{"compound": "Ga2PAs", "space_group": "P-4m2", "system": "(100) surface, 5.9 Å film", "method": "HSE06@PBE", "calculated minimum direct band gap [eV]": 1.456, "experiment": "GaP0.5As0.5 (alloy, F-43m): smallest direct gap = 2.04 eV (polycrystal, 1e+17 carriers per cm³, 300 K, electroreflectance)"}
{"compound": "monoclinic GeSi2N4", "space_group": "P21/m, no. 11", "system": "(010) surface, 4.4 Å film", "method": "PBE+D3(BJ)", "calculated minimum direct band gap [eV]": 0.704}
{"compound": "LuTaO4", "space_group": "Pc", "system": "(010) surface, 10.1 Å film", "method": "r2SCAN", "calculated minimum direct band gap [eV]": 4.200}
{"compound": "R8 Ge", "system": "(10-10) surface, 3.6 Å film, hydrogen-capped", "method": "PBEsol", "calculated minimum direct band gap [eV]": 2.235}
{"compound": "SnGeSi4", "space_group": "Imm2", "method": "MS2", "calculated minimum direct band gap [eV]": 0.732}
{"compound": "rock-salt BaS", "space_group": "Fm-3m, no. 225", "system": "(110) surface, 9.1 Å film", "method": "PBE", "calculated minimum direct band gap [eV]": 2.262, "experiment": "bulk BaS (NaCl type, Fm-3m): smallest direct gap = 3.94 eV (single crystal, 2 K, direct gap at X point)"}
{"compound": "tetragonal YInN2", "space_group": "I41/amd, no. 141", "method": "PBEsol", "calculated minimum direct band gap [eV]": 1.469}
{"compound": "tetragonal LiOH", "space_group": "P4/nmm, no. 129", "system": "two-dimensional structure, 3 layers", "method": "PBE", "remark": "doubtful", "calculated minimum direct band gap [eV]": 4.480}
{"compound": "orthorhombic GeS", "system": "two-dimensional structure, 3 layers", "method": "HSE06@PBE", "calculated minimum direct band gap [eV]": 2.031, "experiment": "bulk GeS (Pnma): smallest direct gap = 1.6 eV (single crystal, room-temperature absorption)"}
{"compound": "Pb2SeTe", "space_group": "R-3m", "system": "(11-20) surface, 4.4 Å film", "method": "HSE06", "calculated minimum direct band gap [eV]": 1.946, "experiment": "bulk PbSe0.5Te0.5 (alloy, Fm-3m): band gap = 0.3 eV (300 K, optical gap)"}
{"compound": "trigonal Mg2ZnSTe2", "space_group": "P3m1, no. 156", "system": "(11-20) surface, 6.5 Å film", "method": "HSE06@PBE", "calculated minimum direct band gap [eV]": 2.858}
{"compound": "tetragonal BiOBr", "space_group": "P4/nmm, no. 129", "system": "two-dimensional structure, 3 layers", "method": "PBEsol+D3", "calculated minimum direct band gap [eV]": 2.307, "experiment": "bulk BiOBr (P4/nmm): smallest direct gap = 3.0 eV (293 K, optical absorption)"}
{"compound": "2H-CdI2", "system": "two-dimensional structure, 2 layers", "method": "optB88-vdW", "calculated minimum direct band gap [eV]": 2.444, "experiment": "CdI2 (P63mc): smallest direct gap = 3.8 eV (at an unstated temperature, by optical reflectivity, on a single crystal)"}
{"compound": "GaP", "system": "(110) film, about 10 Å thick, with N for the outermost P", "method": "PBE+D3(BJ)", "remark": "doubtful: the gap is so narrow that the bands may be crossed or inverted", "calculated minimum direct band gap [eV]": 0.053}
{"compound": "orthorhombic ordered Mg0.25Cd0.75O", "space_group": "Amm2, no. 38", "method": "HSE06", "calculated minimum direct band gap [eV]": 1.710}
{"compound": "monoclinic ordered Ge0.5Si0.5O2", "space_group": "P21, no. 4", "method": "PBE", "calculated minimum direct band gap [eV]": 4.638}
{"compound": "M'-YTaO4", "space_group": "P2/c", "system": "(010) surface, 5.4 Å film", "method": "AM05", "calculated minimum direct band gap [eV]": 4.630, "experiment": "bulk YTaO4 (C2/c): band gap = 5.0 eV (transmittance)"}
{"compound": "rhombohedral BiSbSeTe2", "space_group": "R3m, no. 160", "method": "HSE06", "calculated minimum direct band gap [eV]": 0.472}
{"compound": "orthorhombic LaYO2I2", "space_group": "Imma, no. 74", "method": "PBE+D3(BJ)", "calculated minimum direct band gap [eV]": 3.518}
{"compound": "Ti2InN3", "space_group": "P-3m1", "system": "(10-10) surface, 5.3 Å film", "method": "PBEsol", "calculated minimum direct band gap [eV]": 1.145}
{"compound": "SnGeO4", "space_group": "Cmmm", "system": "(010) surface, 13.3 Å film", "method": "vdW-DF2", "calculated minimum direct band gap [eV]": 0.653}
{"compound": "InAl2P3", "space_group": "P3m1", "system": "(11-20) surface, 4.0 Å film", "method": "LDA", "calculated minimum direct band gap [eV]": 2.189}
{"compound": "TlInS2-II", "space_group": "R-3m", "system": "(11-20) surface, 7.7 Å film", "method": "HSE06@PBE", "calculated minimum direct band gap [eV]": 1.671, "experiment": "bulk TlInS2 (layered, C2/c): smallest direct gap = 2.58 eV (10 K, absorption and reflection spectroscopy)"}
{"compound": "GeI2", "space_group": "R-3m", "system": "sheet, 1 layer", "method": "LDA", "calculated minimum direct band gap [eV]": 2.432, "experiment": "bulk GeI2 (P-3m1): band gap = 2.59 eV (optical measurement)"}
{"compound": "t-ZrO2", "system": "(100) surface, 5.4 Å film", "method": "HSE06", "calculated minimum direct band gap [eV]": 4.140, "experiment": "ZrO2 (tetragonal, P42/nmc): smallest direct gap = 5.87 eV (film, nanostructure, 5 nm layers in Al2O3 nanolaminate, Al2O3 absorption subtracted, optical transmission and reflection)"}
{"compound": "3R-GaSe", "system": "two-dimensional structure, 2 layers", "method": "HSE06+D4", "calculated minimum direct band gap [eV]": 2.385, "experiment": "GaSe (R3m): band gap = 2.3 eV (film, doped, 3 layers, 77 K, Scanning tunnelling spectroscopy)"}
{"compound": "monoclinic GeP", "space_group": "C2/m, no. 12", "system": "two-dimensional structure, 2 layers", "method": "HSE06@PBE", "calculated minimum direct band gap [eV]": 1.472, "experiment": "bulk GeP (C2/m): band gap = 0.9 eV"}
{"compound": "trigonal Ga2AlAs2Sb", "space_group": "P3m1, no. 156", "method": "HSE06", "calculated minimum direct band gap [eV]": 0.695}
{"compound": "rhombohedral GeBi2Te4", "space_group": "R3m, no. 160", "method": "rev-vdW-DF2", "calculated minimum direct band gap [eV]": 0.358, "experiment": "GeBi2Te4 (R-3m): band gap = 0.2 eV (0 K)"}
{"compound": "monoclinic WSeS", "space_group": "C2/m, no. 12", "method": "PBE0@PBE", "calculated minimum direct band gap [eV]": 2.527, "experiment": "WSeS (alloy, P63/mmc): optical gap = 1.77 eV (1 layer, micro-photoluminescence peak)"}
{"compound": "monoclinic InSe", "method": "HSE06@PBE", "calculated minimum direct band gap [eV]": 1.658, "experiment": "InSe (rhombohedral, R3m): smallest direct gap = 1.35 eV"}
{"compound": "Si3C5", "space_group": "Cm", "system": "sheet, 1 layer", "method": "HSE06@PBE", "calculated minimum direct band gap [eV]": 2.134}